[HSE06] Sn3Ge2CPb2 in R3m: cell volume per atom = 28.8 A^3/atom
[GW (G0W0 from r²SCAN)] Cs2AgBr in P4/mmm: computed minimum vertical band gap = 2.952 eV
[PET-MAD-S 1.6 (machine-learned potential)] Mg2HfZrCu4 in P4/mmm: bulk modulus = 98 GPa
[r2SCAN] LiNbOsPb in F-43m: cell volume per atom = 16.5 A^3/atom
[r2SCAN] Nb3W in Pm-3n, +3.38% shear strain between [001] and [110]: mean nearest-neighbor separation = 2.675 Å, minimum first-shell coordination distance d_min of Nb = 2.610 Å, maximum distance from Nb to its first-shell neighbors = 3.233 Å
[SevenNet-0 (machine-learned potential)] V2GaC in P63/mmc, +1.5% biaxial strain in the (0001) plane (remark: without LO-TO splitting): highest-frequency Γ mode without LO–TO splitting = 519 1/cm
[PBEsol] Ca2RhPt3 in R-3m: lowest ω_opt(Γ) (< 0 if imaginary) = 78.89 1/cm
[r2SCAN] MgZnRb2F6 in Fm-3m: lowest ω_opt(Γ) (< 0 if imaginary) = 112.5 1/cm, mean clamped-ion dielectric constant = 2.248, direction-averaged n(0) = 1.499, ne − no = 0.000
[PBEsol] Pb2CuS3 in Immm (remark: without LO-TO splitting): highest-frequency Γ mode without LO–TO splitting = 322 1/cm
[r2SCAN] NaAlSe2 in C2, -1.2% axial strain in the [010] direction: ΔE vs. the undeformed cell = 0.349 meV per atom, axial stress under uniaxial loading (tensile positive) = -0.255 GPa
[LDA] InBSb2 in P-4m2, -0.8% uniaxial strain along [001]: DOS near EF (about ±0.2 eV) = 0.103 states/eV per atom, ΔE vs. the undeformed cell = 0.330 meV per atom, axial stress under uniaxial loading (tensile positive) = -0.630 GPa
[PET-OMat-S (machine-learned potential)] Ti2Co in I4/mmm: cell volume per atom = 14.3 A^3/atom; vs lab value: Ti2Co (Fd-3m): volume = 12.70 Å³/atom (diffraction)
[rVV10] coloradoite (mercury(II) telluride), (001) in-plane biaxial strain of -2.4%: cell volume per atom = 36.9 A^3/atom; vs lab value: unstrained HgTe (F-43m): volume = 33.70 Å³/atom (diffraction)
[rVV10] InSbS3 in Cmc21, -2.4% axial strain in the [010] direction: ΔE vs. the undeformed cell = 1.944 meV per atom, axial stress under uniaxial loading (tensile positive) = -1.094 GPa
[GW (G0W0 from r²SCAN)] HP-bismuth sesquioxide, (0001) in-plane biaxial strain of +1.6%: computed band-gap energy = 2.48 eV; vs lab value: unstrained Bi2O3 (α): band gap = 2.85 eV (indirect)
[r2SCAN] MoSi2-type Ti2Pd in I4/mmm: DOS near EF (about ±0.2 eV) = 0.588 states/eV per atom, average Fermi velocity = 4.475 10⁵ m/s, Voigt–Reuss–Hill shear modulus = 67.46 GPa, isotropic Young's modulus in the Voigt–Reuss–Hill (VRH) scheme = 176.4 GPa, c11 = 243.8 GPa, c12 = 99.66 GPa